Formula & Space group & Theory & Remark & Result & experiment \\
\hline
Cs2K5O2I3 & I4/mmm & r2SCAN+rVV10 & without LO-TO splitting & top optical phonon 323 cm-1 & - \\
LiTlS & Pnma & HSE06+D3 & - & computed band gap 1.80 eV & - \\
InSeBr (indium selenide bromide) & R3m & HSE06+D3 & - & computed least direct gap 2.62 eV; density 5.58 g/cm³; energy above competing phases 23 meV/atom & InSeBr (CdCl2 type, R-3m): density = 5.11 g/cm³ (experimental density, not X-ray) \\
LuBO$_{3}$ (lutetium borate) & R3 & r²SCAN & - & static permittivity 8.6 & - \\
NbFeSi & Pnma & r²SCAN & - & width of the hyperbolic range of photon energy 0.00 eV; chroma C* 3; lightness L* 77; redness a* 0.00; yellowness b* 3; least plasma energy over polarisations 2.39 eV & - \\
LaFeGe$_{3}$ & I4mm & r²SCAN & - & volume 19.2 Å³/atom & volume = 19.01 Å³/atom (295 K, diffraction) \\
Ba2TaNbO6 & Fm-3m & r²SCAN & the magnetic order is undecided & net moment 0.00 μB/atom & - \\
CaAl2O4 & P21/m & HSE & - & computed band gap 6.92 eV & - \\
Lu$_{5}$YNiCu$_{3}$ & P4mm & r²SCAN & - & highest vibration at Γ, without the longitudinal shift 143 cm⁻¹; lowest optical vibration 33 cm⁻¹; frequency of Y in step with its own copies 99 cm⁻¹ & - \\
CaBiO$_{2}$Cl & Cmcm & r²SCAN & - & volume 18.7 Å³/atom & - \\
Sc$_{3}$GaS$_{6}$ & Cmc2$_{1}$ & GGA-PBEsol & - & energy of formation -1.61 eV/atom & - \\
Ca$_{2}$Ga$_{2}$Sb & R$\bar{3}$m & r²SCAN & - & spin polarisation of the current, negative for the minority spin 0.0 %; lowest plasma frequency of any direction 2.17 eV; highest plasma frequency of any direction 5.36 eV; resistivity times mean free path 26.1 10⁻¹⁶ Ω m²; resistivity times mean free path, along the best axis 13.2 10⁻¹⁶ Ω m²; resistivity times mean free path, along the worst axis 51.4 10⁻¹⁶ Ω m² & - \\
CsAg3Re4O16 & C2 & r²SCAN & - & volume 16.1 Å³/atom & - \\
KSnSeCl & Pmn21 & r2SCAN+rVV10 & - & density-of-states mass of the electrons 1.03 mₑ; electron mass in the lightest direction 0.15 mₑ; electrons' distance to the next band at their edge 0.91 eV; density-of-states mass of the holes 1.03 mₑ; hole mass in the lightest direction 0.17 mₑ; holes' distance to the next band at their edge 0.74 eV & - \\
AlB2-type scandium diboride & - & r²SCAN & - & phonon-limited resistivity at 300 K along the best direction 8.42 μΩ cm & - \\
Ti$_{3}$Rh & Pm$\bar{3}$n & r2SCAN+rVV10 & - & density 6.56 g/cm³; cohesive energy 5.56 eV/atom; states at Fermi level 0.963 per eV per atom & - \\